Measurements on Ta (Im-3m) find a band gap of 0 eV (a metal, no gap). Calculations on body-centered cubic tantalum metal with r²SCAN yield a theoretical band gap of 0.00 eV.

In experiments on TaSe2 (2H, P63/mmc), the band gap is 0 eV (a metal, no gap). With SCAN, we obtain for tantalum(IV) selenide (TaSe$_2$) in R$\bar{3}$m, #166 a theoretical band gap of 0.00 eV.

With r²SCAN, we obtain for Sn$_2$NiAuCu in P3m1, #156 a theoretical band gap of 0.00 eV.

With PBEsol+DMFT, we obtain for Ir$_3$Ru$_3$V$_2$ in R$\bar{3}$m, #166 (periodic 2/2 multilayer) a theoretical band gap of 0.00 eV.

Calculations on Ru3AsP in P3m1 (1 + 1 superlattice) with rev-vdW-DF2 yield a theoretical band gap of 0.00 eV.

Calculations on CuScCaSe$_3$ in P2$_1$/m, #11 with r²SCAN yield a theoretical band gap of 0.60 eV.

Calculations on HfZrCu2SnSiP2 in Pmm2 (1 + 1 superlattice) with HISS+SOC yield a theoretical band gap of 0.00 eV.

With r²SCAN, we obtain for Mg4RhNi2Ag in R-3m a theoretical band gap of 0.00 eV.

With rMS-RPBEl, we obtain for ZnRbP in P6$_3$/mmc, #194 a theoretical band gap of 1.03 eV.

With DD-r2SCANH, we obtain for Cs2AuCuTeSe in C2/m (2 + 2 superlattice) a theoretical band gap of 3.29 eV.

Measurements on LaI3 (Cmcm) find a band gap of 3.3 eV. Calculations on lanthanum triiodide (LaI$_3$) in P6$_3$/m, #176 with HSE06 yield a theoretical band gap of 3.27 eV.

Calculations on K2Al2SeS3 in Cm with HSEsol yield a theoretical band gap of 2.85 eV.

With r²SCAN, we obtain for WMoN$_4$ in P$\bar{6}$m2, #187 (periodic 1/1 multilayer) a theoretical band gap of 1.12 eV.

With optPBE-vdW, we obtain for Mg2CoCd3 in R-3m a theoretical band gap of 0.00 eV.

With HISS, we obtain for Co$_3$PtZr$_2$Si$_2$Ge$_2$ in Pm, #6 (periodic 2/2 multilayer) a theoretical band gap of 0.00 eV.

With PBEsol, we obtain for Au$_3$Mg in Pmmn, #59 a theoretical band gap of 0.00 eV.

Calculations on a sheet of WSTe (two layers, parallel, S over Te) with HSE06@PBE yield a theoretical band gap of 0.59 eV.

In the lab, ZnMoO4 (P2/c) shows an optical gap of 3.17 eV (at an unstated temperature, by optical absorption, on a powder of microcrystals). With r²SCAN, we obtain for zinc molybdenum oxide (ZnMoO$_4$) in P2/c, #13 a theoretical band gap of 2.50 eV.

Calculations on wurtzite magnesium sulphide in P6$_3$mc, #186 with B1WC yield a theoretical band gap of 4.48 eV.

With LDA (VWN), we obtain for Mn$_2$HfAsP in P4/mmm, #123 (periodic 1/1 multilayer) a theoretical band gap of 0.00 eV.

With LDA, we obtain for RhNiTa$_2$ in P2/m, #10 (periodic 4/4 multilayer) a theoretical band gap of 0.00 eV.

Calculations on UCaSi$_4$ in Pmma, #51 (periodic 2/2 multilayer) with PBEsol (remark: not the ground state) yield a theoretical band gap of 0.00 eV.

With PBEsol, we obtain for W$_3$Mo$_3$Ge$_2$ in R32, #155 (periodic 1/1 multilayer) a theoretical band gap of 0.00 eV.

Calculations on PbBa$_8$GeP$_2$ in P4/mmm, #123 (periodic 1/1 multilayer) with HSE06 yield a theoretical band gap of 0.00 eV.

With DD-r2SCANH, we obtain for strontium astatide (SrAt$_2$) in P$\bar{3}$m1, #164 a theoretical band gap of 4.79 eV.

As measured, CuScO2 (phase not stated) has an optical gap of 3.3 eV. With LDA, we obtain for 2H-CuScO$_2$ in P6$_3$/mmc, #194 a theoretical band gap of 2.30 eV.

In the lab, ZrSi2 (Cmcm) shows a band gap of 0 eV (metallic, no gap). With PBEsol, we obtain for ZrSi2 in Cmcm a theoretical band gap of 0.00 eV.

Calculations on VCrB2 in C2/m (4 + 4 superlattice) with BEEF-vdW yield a theoretical band gap of 0.00 eV.

Calculations on InCdZr$_6$ in F4$_1$32, #210 (periodic 2/2 multilayer) with revTPSS yield a theoretical band gap of 0.00 eV.

With HSE06, we obtain for SnGaIr$_2$ in P$\bar{6}$m2, #187 a theoretical band gap of 0.00 eV.

Calculations on Zr$_8$TeSe$_2$S in P2/m, #10 (periodic 2/2 multilayer) with HSE06 yield a theoretical band gap of 0.00 eV.

Calculations on TlZn$_2$Nb in P4/mmm, #123 with vdW-DF-cx yield a theoretical band gap of 0.00 eV.